Calculated properties

compound  space group  case  functional  computed largest gap near EF [eV]  computed HOMO-LUMO gap [eV]  experimental value
ScAlN2  No. 166  -  LDA  0.653  0.653  -
In2Ga2SSe3  No. 156  substitutional arsenic on the selenium site (site 2 of 3), dopant: As, 8.33%  HSE06+D3(BJ)-ATM  0.410  0.000  -
α-trisilicon tetranitride  -  -  PBE0  6.888  6.888  optical gap = 5.6 eV (powder, diffuse reflectance edge)
ZrSi4GeN8  I-4  -  PBEsol  2.433  2.433  -
Lu2TaNbO8  No. 3  -  r2SCAN  3.996  3.996  -
SnSiO4  P-421m  Ti substituting for Sn, 1 in 4  PBE  1.833  1.833  -
LuScSi2O7  C2  N substituting for O (site 1 of 4), 1 in 21  PBE  3.055  1.047  -
In2Al2BAs5  No. 1  neutral antisite arsenic on the aluminum sublattice (site 2 of 2), calculated in a cell of 30 atoms  HSE06@PBE  0.513  0.513  -